Computed values

We ran BEEF-vdW on the potassium scandium telluride KScTe₂ (P6₃/mmc) and found that its elastic Debye temperature is 209.2 K.
When MoPt2Al (P4/mmm) is calculated with PBEsol, the elastic Debye temperature is 360.1 K.
When Sr2MgZn (P4mm) is calculated with PBEsol, the elastic Debye temperature is 185.6 K.
When intermetallic Hf₂Mo (Cmcm) is calculated with HSE06, the elastic Debye temperature is 252.8 K.
We ran EAM (force field) on intermetallic Ni₂Pd₇ (Fmmm) and found that its elastic Debye temperature is 296.8 K.
When BaCu2Si (Pmmn) is calculated with PBEsol, the elastic Debye temperature is 255.4 K.
We ran HSE06 on intermetallic PtCuGa₂ (I4̄m2) and found that its elastic Debye temperature is 251.0 K.
We ran PBEsol on intermetallic ScZrAl (I4mm) and found that its elastic Debye temperature is 392.4 K.
We ran PBEsol on the yttrium scandium indium nitride YSc₂InN₄ (Pmmm) and found that its elastic Debye temperature is 639.9 K.
We ran PBEsol on intermetallic Hf₂ZrNi (P4/mmm) and found that its elastic Debye temperature is 277.8 K.
When Li4OI2 (I4/mmm) is calculated with LDA, the elastic Debye temperature is 280.3 K.
When the yttrium bismuth antimonide Y₄Bi₃Sb (Cmmm) is calculated with PBEsol, the elastic Debye temperature is 225.0 K.
When Cu₂SiS₂Se (Imm2) is calculated with PBEsol, the elastic Debye temperature is 353.0 K.
When the lanthanum tin selenide La₂SnSe (P4/mmm) is calculated with PBEsol, the elastic Debye temperature is 234.1 K.
When Pt₂RbKCs₂C₄ (Cm) is calculated with PBEsol, the elastic Debye temperature is 198.1 K.
When Cd₄STe₃ (I4̄2m) is calculated with PBEsol, the elastic Debye temperature is 170.8 K.
When intermetallic BaPdZn₂ (R3̄m) is calculated with PBEsol, the elastic Debye temperature is 184.5 K.
When Al₅P₂As₂Sb (R3m) is calculated with PBEsol, the elastic Debye temperature is 394.6 K.
When intermetallic Sc₂CoPt₃Ag₂ (Fmmm) is calculated with PET-OMat-S (machine-learned potential), the elastic Debye temperature is 303.4 K.
When the calcium zinc oxide Ca₃ZnO₄ (Pm) is calculated with PBEsol, the elastic Debye temperature is 405.5 K.
When MoV₃Si₂Ge₂ (Pmm2) is calculated with PBEsol, the elastic Debye temperature is 380.4 K.
When Nb3PtN (Pmmm) is calculated with PBEsol, the elastic Debye temperature is 367.8 K.
We ran PBEsol on the gallium aluminum antimonide Ga₆AlSb₇ (I4̄m2) and found that its elastic Debye temperature is 259.6 K.
We ran HSE06 on GaNaSe₂O₈ (C2/m) and found that its elastic Debye temperature is 366.4 K.
When intermetallic Ni₅AuSn₂ (Amm2) is calculated with PBEsol, the elastic Debye temperature is 314.4 K.
When Bi₃O₄Br (P4/mmm) is calculated with BEEF-vdW, the elastic Debye temperature is 232.8 K.
We ran PET-OMAD-S (machine-learned potential) on CuInS2 (R3m) and found that its elastic Debye temperature is 254.0 K. In experiments on CuInS2 (I-42d), the Debye temperature is 273 K (calorimetric, low-temperature heat capacity).
When NbZr3C2N2 (Cmmm) is calculated with PBEsol, the elastic Debye temperature is 719.1 K.
When intermetallic V₅Pt (Cmmm) is calculated with PBEsol, the elastic Debye temperature is 447.1 K.
When silver indium telluride (AgInTe₂) (R3m) is calculated with PET-OMAD-S (machine-learned potential), the elastic Debye temperature is 137.5 K. In experiments on AgInTe2 (I-42d), the Debye temperature is 155.9 K (extrapolated to 0 K).
We ran PBEsol on CaZn3W4O16 (P2) and found that its elastic Debye temperature is 356.6 K.
We ran PBEsol on the radium silver chloride RaAg₂Cl₆ (Immm) and found that its elastic Debye temperature is 145.7 K.